DFT results

1. NbVO5 (Cm), -1.2% biaxial strain in the (010) plane: GGA-PBEsol lattice parameter a 12.10 Å, b-axis lattice constant 3.730 Å, mass density 4.157 g cm⁻³, average nearest-neighbor distance 1.759 Å, largest V–ligand distance in the first coordination shell 2.028 Å, lattice strain Δd/d0 of the (010) planes 0.857 %
2. Al2Ga4P3As3 (P1): r²SCAN lattice parameter a 6.815 Å, b-axis lattice constant 6.815 Å, c 6.818 Å, mass density 4.178 g cm⁻³, average nearest-neighbor distance 2.388 Å, minimum first-shell coordination distance d_min of As 2.426 Å
3. CuGaW2O8 (C2/c), +1% biaxial strain in the (100) plane: r²SCAN lattice parameter a 9.136 Å, b-axis lattice constant 11.48 Å, c 4.985 Å, mass density 7.988 g cm⁻³, average nearest-neighbor distance 1.887 Å, minimum first-shell coordination distance d_min of W 1.811 Å
4. Pb4SnSe5 (I4/mmm): GGA-PBEsol lattice parameter a 4.295 Å, c 30.37 Å, mass density 7.957 g cm⁻³, average nearest-neighbor distance 3.016 Å
5. PtNiSi (F-43m), at 10 GPa: GGA-PBEsol lattice parameter a 5.462 Å, mass density 11.49 g cm⁻³, average nearest-neighbor distance 2.365 Å, minimum first-shell coordination distance d_min of Si 2.365 Å, largest Si–ligand distance in the first coordination shell 2.365 Å, (V − V0)/V0 -4.475 %
6. ordered Hf0.5Ti0.5O2 (P-4m2): GGA-PBE lattice parameter a 3.501 Å, c 5.234 Å, mass density 7.515 g cm⁻³, average nearest-neighbor distance 1.985 Å [lab value: Hf0.5Ti0.5O2 (Pbcn): density = 7.21 g/cm³]
7. VTa2NbO8 (Cmmm), -1% biaxial strain in the (010) plane: GGA-PBEsol lattice parameter a 6.664 Å, b-axis lattice constant 6.832 Å, c 5.896 Å, mass density 7.841 g cm⁻³, average nearest-neighbor distance 1.995 Å, minimum first-shell coordination distance d_min of Ta 1.980 Å
8. TiTaSi4 (F222), at 16 GPa: GGA-PBE lattice parameter a 4.683 Å, b-axis lattice constant 8.046 Å, c 8.450 Å, mass density 7.117 g cm⁻³, average nearest-neighbor distance 2.492 Å, minimum first-shell coordination distance d_min of Ti 2.518 Å
9. Sr3AsSb (Pm-3m), at 0.5 GPa: GGA-PBEsol lattice parameter a 5.727 Å, mass density 4.062 g cm⁻³, average nearest-neighbor distance 3.101 Å, minimum first-shell coordination distance d_min of Sb 4.050 Å, largest Sb–ligand distance in the first coordination shell 4.050 Å, (V − V0)/V0 -1.508 %
10. cobalt triantimonide skutterudite: GGA-PBE lattice parameter a 9.111 Å, mass density 7.452 g cm⁻³, average nearest-neighbor distance 2.539 Å [lab value: a = 9.041 Å (skutterudite, single crystal, single-crystal X-ray diffraction), density = 7.64 g/cm³ (skutterudite)]
11. In4GaSc3N8 (P3m1): r²SCAN lattice parameter a 3.502 Å, c 22.10 Å, mass density 5.489 g cm⁻³, average nearest-neighbor distance 2.093 Å
12. InGa3TeSe3 (P3m1), +0.75% biaxial strain in the (0001) plane: PBE+D3(BJ) lattice parameter a 3.942 Å, c 16.26 Å, mass density 5.225 g cm⁻³, average nearest-neighbor distance 2.550 Å, minimum first-shell coordination distance d_min of Te 2.641 Å, largest Te–ligand distance in the first coordination shell 2.641 Å
13. inverse spinel magnesium orthostannate (Imma): GGA-PBE lattice parameter a 6.119 Å, b-axis lattice constant 6.289 Å, c 8.697 Å, mass density 4.591 g cm⁻³, average nearest-neighbor distance 2.041 Å, minimum Sn–neighbor distance d_min 2.053 Å [lab value: Mg2SnO4 (Fd-3m): density = 4.74 g/cm³]
14. W2Al (P4_2/mnm): GGA-PBE lattice parameter a 9.601 Å, c 5.014 Å, mass density 14.18 g cm⁻³, average nearest-neighbor distance 2.567 Å, minimum first-shell coordination distance d_min of W 2.492 Å, largest W–ligand distance in the first coordination shell 3.165 Å
15. HfMoSi (Pnma): GGA-PBEsol lattice parameter a 6.902 Å, b-axis lattice constant 3.455 Å, c 8.135 Å, mass density 10.36 g cm⁻³, average nearest-neighbor distance 2.566 Å, minimum first-shell coordination distance d_min of Si 2.494 Å
16. Sc2PtNi2Si2 (Pbam): GGA-PBE lattice parameter a 5.940 Å, b-axis lattice constant 8.581 Å, c 4.066 Å
17. TiMoCSi (R3m): r²SCAN lattice parameter a 3.074 Å, c 19.15 Å, mass density 5.848 g cm⁻³, average nearest-neighbor distance 2.245 Å
18. PtNi3GeSi3 (Pm): GGA-PBEsol lattice parameter a 5.246 Å, b-axis lattice constant 3.445 Å, c 5.737 Å, mass density 8.458 g cm⁻³, average nearest-neighbor distance 2.317 Å, interaxial angle β in the conventional cell 90.37 °
19. HfPtS4 (P2/m): r²SCAN+D3(BJ) lattice parameter a 5.782 Å, b-axis lattice constant 3.594 Å, c 5.946 Å, mass density 6.747 g cm⁻³, average nearest-neighbor distance 2.439 Å, interaxial angle β in the conventional cell 91.66 °
20. Cs2HgBiF6 (Fm-3m): GGA-PBEsol lattice parameter a 9.568 Å, mass density 5.986 g cm⁻³, average nearest-neighbor distance 2.500 Å, minimum first-shell coordination distance d_min of Cs 3.386 Å, largest Cs–ligand distance in the first coordination shell 3.386 Å
21. NbPS (Immm), +1.5% uniaxial strain along [100]: GGA-PBEsol lattice parameter a 3.447 Å, b-axis lattice constant 4.677 Å, c 11.82 Å, mass density 5.435 g cm⁻³, average nearest-neighbor distance 2.448 Å, minimum first-shell coordination distance d_min of P 2.226 Å [lab value: NbPS (Immm): a = 3.438, b = 4.725, c = 11.88 Å (diffraction, on the paper's own axes); unstrained NbPS (Immm): density = 5.29 g/cm³ (powder)]
22. O1-nickel(IV) oxide, -1% biaxial strain in the (0001) plane: PBE+D3(BJ) lattice parameter a 2.790 Å, c 4.429 Å, mass density 5.044 g cm⁻³, average nearest-neighbor distance 1.873 Å, minimum first-shell coordination distance d_min of Ni 1.873 Å, largest Ni–ligand distance in the first coordination shell 1.873 Å
23. HgIn2Se4 (I-4): GGA-PBE lattice parameter a 6.018 Å, c 11.81 Å, mass density 5.795 g cm⁻³, average nearest-neighbor distance 2.653 Å, minimum first-shell coordination distance d_min of In 2.641 Å, largest In–ligand distance in the first coordination shell 2.644 Å [lab value: a = 5.764, c = 11.8 Å, density = 6.3 g/cm³ (defect chalcopyrite)]
24. ordered W0.75Mo0.25Si2 (P2/m): r²SCAN lattice parameter a 4.516 Å, b-axis lattice constant 4.543 Å, c 7.850 Å, mass density 8.992 g cm⁻³, average nearest-neighbor distance 2.587 Å, interaxial angle β in the conventional cell 90.37 °